Simulation summary

Ca₂NCl (R3̄m, #166), -2% uniaxial strain along [0001]
functional: HSE06@PBE
calculated band gap: 3.6 eV

AlB₃P₄ (P4̄3m, #215), +1% uniaxial strain along [111]
functional: GFN1-xTB (tight binding)
energy relative to the unstrained cell: 0.940 meV/atom
uniaxial stress, positive in tension: 2.100 GPa

PbGeC2 (P-4m2), on the lattice of PbSiC2
functional: GGA-PBEsol
mean distance to the nearest neighbour: 2.026 Å
mean distance from the Ge site to its 4 nearest neighbours: 1.973 Å

Ti₂VTa₂C₅ (R3̄m, #166), +3% biaxial strain in the (0001) plane, other dimensions held
functional: GGA-PBEsol
density of states within about 0.2 eV of the Fermi level: 0.385 states/eV per atom

Na₃InF₆ (Fm3̄m, #225), at 20 GPa
functional: HSE06@PBE
calculated band gap: 7.5 eV

Ge₂SiN₄ (Cc, #9), -3% uniaxial strain along [010]
functional: GGA-PBEsol
lowest optical phonon at the zone centre (negative if imaginary): 160.0 cm⁻¹
mean electronic relative permittivity: 5.388
long-wavelength refractive index (mean over directions): 2.321

GaAlN2 (P3m1), -1% biaxial strain in the (0001) plane
functional: GGA-PBE
remark: doubtful: it includes the strain energy of another functional's geometry
energy relative to the unstrained cell: 7.613 meV/atom

AlCu (P4/nmm, #129)
functional: SevenNet-0 (machine-learned potential)
volume: 14 Å³ per atom
measured: AlCu (C2/m): volume 14.03 Å³/atom (diffraction)

Li₂MnCl₄ (Fmmm, #69), +1.5% biaxial strain in the (001) plane
functional: GGA-PBEsol
remark: doubtful
hole mass (harmonic mean over directions): 3.266 m_e

AuAg₃In₂ (P6̄m2, #187), +1.2% biaxial strain in the (0001) plane
functional: GGA-PBEsol
lattice constant a: 4.783 Å
lattice constant c: 5.691 Å
density: 11.05 g/cm³
mean distance to the nearest neighbour: 2.780 Å
shortest distance from Ag to its first shell of neighbours: 2.762 Å
longest distance from Ag to its first shell of neighbours: 3.114 Å

Sn₂Si₄C₅Ge (Pm, #6), -0.5% uniaxial strain along [100]
functional: DFT-LDA
calculated band gap: 0.0 eV

ZrAlCSi (R3m)
functional: MS2
remark: doubtful: it includes the strain energy of another functional's geometry
formation energy: -0.2 eV per atom

AuInCl₄ (C2/m, #12)
functional: PET-OMAD-S+D3(BJ) (machine-learned potential)
remark: without LO-TO splitting
highest zone-center phonon frequency: 276 cm⁻¹

Na₂Ni₄Zn₂O₇ (P4₂nm, #102)
functional: PBE+U
formation energy: -1.3 eV per atom

bcc Ta
functional: GGA-PBE
bulk modulus: 196 GPa
measured: bulk modulus 194.2 GPa (298 K, isothermal, ultrasonic)

Ta₂VSi₆ (C222, #21)
functional: GGA-PBE
formation energy: -0.5 eV per atom

CaLuCrO₄ (Cmcm, #63)
functional: r²SCAN
largest spin moment on one atom: 2.730 μB

ScTaO₄ (P1̄, #2), +1% uniaxial strain along [100]
functional: GGA-PBEsol
longest distance from Sc to its first shell of neighbours: 2.227 Å
mean transverse strain: -0.243 %

Pt₇Si₄ (Imm2, #44)
functional: optB88-vdW
density of states within about 0.4 eV of the Fermi level: 0.347 states/eV per atom

CaPbSe₂ (R3̄m, #166)
functional: r²SCAN
remark: doubtful: it includes the strain energy of another functional's geometry
formation energy: -1.5 eV per atom

Li₈WO₆ (R3̄, #148), +1.5% biaxial strain in the (0001) plane
functional: GGA-PBEsol
energy relative to the unstrained cell: 2.214 meV/atom
mean in-plane stress, positive in tension: 2.985 GPa

ordered Nb₀.₇₅Ta₀.₂₅O₂ (C222, #21), at 16 GPa
functional: LAK
calculated band gap: 0.0 eV

SnWO₅ (Pmc2₁, #26), +2% uniaxial strain along [001], other dimensions held
functional: r²SCAN
mean distance to the nearest neighbour: 1.844 Å
shortest distance from O to its first shell of neighbours: 1.706 Å
longest distance from O to its first shell of neighbours: 1.974 Å

ordered Sn₀.₂₅Si₀.₇₅C (P4̄3m, #215), -1% biaxial strain in the (111) plane
functional: GFN1-xTB (tight binding)
mean electron effective mass: 0.51 electron masses